crystal, symmetry, system, expt., theory, remark, result
Bi2SSe2, R-3m, -, -, r2SCAN+D3(BJ), -, atomic volume 28.0 Å³/atom
MoAu5, Cmmm, -, -, r2SCAN-L, not the ground state; doubtful: it includes the strain energy of another functional's geometry, enthalpy of formation 0.25 eV atom⁻¹
beta-GaSe, P63/mmc, at 2 GPa, "GaSe (P-6m2) at ambient pressure: thermal conductivity = 2 W/(m K) (single crystal, along c, 300 K, read from curves of Guseinov & Rasulov 1966); GaSe (phase not stated) at ambient pressure: thermal conductivity = 9 W/(m K) (in the basal plane)", r2SCAN+D3(BJ), -, isotropic average of the lattice thermal conductivity tensor at 300 K 18.35 W m⁻¹ K⁻¹; phonon thermal conductivity κ_ph in the plane normal to c at 300 K 25.55 W m⁻¹ K⁻¹; c-axis lattice thermal conductivity at 300 K 3.938 W m⁻¹ K⁻¹; isotropic average of the lattice thermal conductivity tensor at 300 K in the absence of isotopic disorder 19.41 W m⁻¹ K⁻¹
ordered Sn0.5Ge0.5S0.25Se0.75, R3m, -, -, r2SCAN meta-GGA, -, unit-cell edge length a 4.016 Å; lattice parameter c 43.63 Å; volumetric mass density 5.327 g/cm3; average nearest-neighbor distance 2.703 Å